Computed values

formula, space group, theory, cell volume per atom [Å³ per atom], expt.
Nb2O8ScY, No. 3, MACE-MPA-0+D3(BJ) (machine-learned potential), 12.2, -
vulcanite CuTe, No. 59, r2SCAN+D3(BJ), 22.4, volume 21.37 Å³/atom (diffraction)
CoPdSi2, No. 4, DFT-PBEsol, 12.2, -
ScZn3, No. 194, DFT-PBE, 16.6, -